CsCl-type RhIn (space group Pm-3m) by PBEsol -> atomic volume 16.2 Å^3/atom; vs measured: volume = 16.32 Å³/atom (diffraction)